Y2H3 [F-43m] by r2SCAN => cell volume per atom 14.1 A^3/atom
Sr2PbP2O8 [R3m] by r2SCAN+rVV10 => cell volume per atom 12.9 A^3/atom
SmKS2 [R-3m] by r2SCAN+rVV10 => cell volume per atom 26.6 A^3/atom [experiment: volume = 26.78 Å³/atom (293 K, diffraction)]
AlY3 [Pm-3m] by r2SCAN => cell volume per atom 27.6 A^3/atom